Calculated properties

When Cs₂AgBiCl₆ (caesium silver bismuth chloride) (P4/mmm, #123) is calculated with HSEsol, the computed band gap is 1.3 eV. Experimentally, Cs2AgBiCl6 (cubic double perovskite, Fm-3m) has a band gap of 2.77 eV (powder, optical absorption).
We ran r2SCAN meta-GGA on V₂O₅ (divanadium pentoxide) (I4₁, #80) and found that its computed band gap is 3.3 eV. As measured, V2O5 (Pmmn) has a band gap of 2.23 eV.
We ran HSE06 hybrid DFT on F4 Hg1 Rb2 (Amm2, #38) and found that its computed band gap is 4.0 eV.
When Cs3AuPb4 (P-4m2) is calculated with HSE06 hybrid DFT, the computed band gap is 0.4 eV.
We ran HSE06 hybrid DFT on KCdAs (P4/nmm) and found that its computed band gap is 0.9 eV.
We ran HSE06 hybrid DFT on NaMnF4 (P21/c) and found that its computed band gap is 4.2 eV.
We ran r2SCAN meta-GGA on Co1 Ge2 Zr2 (C2/m, #12) and found that its computed band gap is 0.0 eV.
We ran DD-r2SCANH with spin-orbit coupling on F6 Hf1 Mg1 (Fm3̄m, #225) and found that its computed band gap is 13.8 eV.
We ran GW (G0W0 from r2SCAN) on Br2 Nb1 Se1 Te1 (C2/m, #12) (start: r²SCAN) and found that its computed band gap is 1.4 eV.
We ran r2SCAN+U on Bi1 Fe2 Na1 O5 (P4/mmm, #123) and found that its computed band gap is 2.1 eV.
When B4 Li1 Y1 (Cmmm, #65) is calculated with DFT (PBE), the computed band gap is 0.0 eV.
When I10 Ru1 Y6 (P1̄, #2) is calculated with HSE06 hybrid DFT, the computed band gap is 0.7 eV.
We ran HSE06 hybrid DFT on AgAlSi2P4 (I-42m) and found that its computed band gap is 1.4 eV.
When NiBe (Pm-3m) is calculated with r2SCAN meta-GGA, the computed band gap is 0.0 eV.
When Bi2 Cs2 Na1 Y1 (P4̄m2, #115) is calculated with HSE06 hybrid DFT, the computed band gap is 1.6 eV.
When Ba1 Cl3 Cs1 (Imma, #74) is calculated with DFT (PBE), the computed band gap is 5.1 eV.